{"formula": "CdSnGeZnS4", "sg": "Pm", "xc": "PBEsol", "heat of formation [eV per atom]": -0.50}
{"formula": "ScZrRhCu", "sg": "#216", "xc": "r²SCAN+D3(BJ)-ATM", "calculated band-gap energy [eV]": 0.00}
{"formula": "NbCo2Ga", "sg": "I4/mmm", "xc": "r²SCAN", "a-axis length [Å]": 4.189, "c-axis length [Å]": 5.922, "mass density [g/cm3]": 8.963, "mean nearest-neighbour (NN) spacing [Å]": 2.565, "average bond length from Nb to its 8 closest atoms [Å]": 2.565}
{"formula": "Mg₅Sc₃", "sg": "#139", "xc": "PET-OMAD-S (machine-learned potential)", "volume per atom [Å^3/atom]": 22.4}
{"formula": "GaAl₂P₂As", "sg": "#156", "case": "pressurized to 1.5 GPa", "xc": "PET-OMat-S (machine-learned potential)", "direction-averaged lattice contribution to the thermal conductivity at 300 K [W m-1 K-1]": 39.38, "κph(300 K) perpendicular to the c axis [W m-1 K-1]": 43.23, "κL,c(300 K) [W m-1 K-1]": 31.69, "average lattice thermal conductivity of the isotopically pure crystal at 300 K [W m-1 K-1]": 39.94}
{"formula": "Ir₃CuAl₄", "sg": "#123", "xc": "HSE06", "heat of formation [eV per atom]": -0.93}
{"formula": "B11 TiAu", "sg": "#129", "xc": "PET-OMAD-S (machine-learned potential)", "volume per atom [Å^3/atom]": 16.4, "lab value": "TiAu (Pm-3m): volume = 17.23 Å³/atom (diffraction)"}
{"formula": "cobalt monoboride (CoB)", "sg": "#62", "case": "biaxial ε∥ = +0.8%, (001) plane", "xc": "rev-vdW-DF2", "average DOS within approximately ±0.2 eV of the Fermi level [states/eV per atom]": 0.236, "energy difference ΔE with respect to the unstrained lattice [meV/atom]": 1.482, "mean in-plane normal stress in the tension-positive convention [GPa]": 3.858}
{"formula": "HfCr₂SiC₄", "sg": "#156", "xc": "optPBE-vdW", "remark": "without LO-TO splitting", "ω_max(Γ) [cm⁻¹]": 695}
{"formula": "Hf₆PtAl₂", "sg": "#189", "xc": "HSE06", "remark": "without LO-TO splitting", "ω_max(Γ) [cm⁻¹]": 316}
{"formula": "ordered HfSSe₀.₅Te₀.₅", "sg": "#156", "case": "constrained to the Ti₂S₂SeTe lattice", "xc": "r²SCAN+rVV10", "remark": "without LO-TO splitting", "ω_max(Γ) [cm⁻¹]": 351}
{"formula": "manganese thiochromite (MnCr₂S₄)", "sg": "#2", "xc": "HSE06", "remark": "doubtful", "hole effective mass mh* harmonically averaged over directions [m₀]": 0.780, "maximum spin magnetic moment on a single atom [μB]": 4.497, "lab value": "MnCr2S4 (Fd-3m): ordered moment = 4.7 μB (powder, for Mn, 4.2 K, neutron diffraction)"}
{"formula": "Al₃SbAs₂", "sg": "#119", "xc": "RS-DDH", "calculated lowest direct bandgap [eV]": 1.730}
{"formula": "YIn", "sg": "R-3m", "xc": "PBEsol", "K0 [GPa]": 64}
{"formula": "CdAlAsSe", "sg": "R3m", "xc": "HSE06", "calculated lowest direct bandgap [eV]": 1.976}
{"formula": "fluorite-type cobalt disilicide", "case": "biaxial ε∥ = +3%, (110) plane", "xc": "r²SCAN", "volume per atom [Å^3/atom]": 12.9, "lab value": "unstrained CoSi2 (Fm-3m): volume = 12.87 Å³/atom (diffraction)"}
{"formula": "La₂PdSi₃", "sg": "#25", "case": "biaxial ε∥ = +3%, (001) plane", "xc": "HSE06", "volume per atom [Å^3/atom]": 22.7}
{"formula": "monoclinic AgCNS", "case": "pressurized to 4 GPa", "xc": "PBEsol", "frequency of the lowest Γ-point optical mode (negative values denote imaginary frequencies) [cm⁻¹]": 30.13, "ε∞ (isotropic average)": 5.923, "directionally averaged long-wavelength refractive index": 2.434}
{"formula": "Sb₂OSeS", "sg": "#1", "xc": "LDA", "remark": "without LO-TO splitting", "ω_max(Γ) [cm⁻¹]": 607}
{"formula": "TaCuGe", "sg": "#194", "xc": "r²SCAN", "remark": "without LO-TO splitting", "ω_max(Γ) [cm⁻¹]": 249}
{"formula": "Mo2ZrCN2", "sg": "P3m1", "xc": "r²SCAN", "volume per atom [Å^3/atom]": 10.9}
{"formula": "V₄GaSiC₂", "sg": "#187", "xc": "r²SCAN", "heat of formation [eV per atom]": -0.61}
{"formula": "Ga₂Al₃PBi₄", "sg": "#160", "xc": "PBEsol", "frequency of the lowest Γ-point optical mode (negative values denote imaginary frequencies) [cm⁻¹]": 25.04}
{"formula": "Pt₅In", "sg": "#189", "xc": "r²SCAN", "heat of formation [eV per atom]": -0.23}
{"formula": "gallium(II) selenide (GaSe)", "sg": "#194", "case": "NiAs-type before relaxation", "xc": "HSE06+D3(BJ)", "calculated band-gap energy [eV]": 0.00, "lab value": "GaSe (phase not stated): band gap = 2.05 eV (298 K)"}
{"formula": "ordered Al₀.₅Ga₀.₅Co", "sg": "#225", "xc": "SOGGA", "frequency of the lowest Γ-point optical mode (negative values denote imaginary frequencies) [cm⁻¹]": 235.1}
{"formula": "ordered Sc₀.₅In₀.₅N", "sg": "#166", "xc": "optB86b-vdW", "calculated band-gap energy [eV]": 1.87}
{"formula": "CoPtSe₄", "sg": "#10", "case": "+3% uniaxial deformation along [010]", "xc": "PBEsol+DMFT", "largest persistent d-electron local moment in the paramagnet [μB]": 0.072, "max. d-shell μ_inst [μB]": 1.346, "m*/m_band": 1.129}
{"formula": "ruthenium monophosphide (RuP)", "sg": "#63", "xc": "PBEsol+DMFT", "largest persistent d-electron local moment in the paramagnet [μB]": 0.096, "max. d-shell μ_inst [μB]": 1.460, "m*/m_band": 1.111}
{"formula": "YPb₂SbO₆", "sg": "#12", "case": "shear strain of +4.5% between the [001] and [010] directions", "xc": "HSE06", "mean nearest-neighbour (NN) spacing [Å]": 2.119, "shortest O–neighbor distance in the first coordination shell [Å]": 1.966, "d_max from O to its first coordination shell [Å]": 2.295}
{"formula": "MgCd₂S₂Se", "sg": "#44", "case": "pressurized to 2 GPa", "xc": "r²SCAN+rVV10", "volume per atom [Å^3/atom]": 24.5}
{"formula": "Cu3Si", "sg": "P4/mmm", "case": "on the lattice of Ru3Si", "xc": "HSE06", "average DOS within approximately ±0.2 eV of the Fermi level [states/eV per atom]": 0.240, "mean magnitude of the group velocity on the Fermi surface [10⁵ m/s]": 9.185}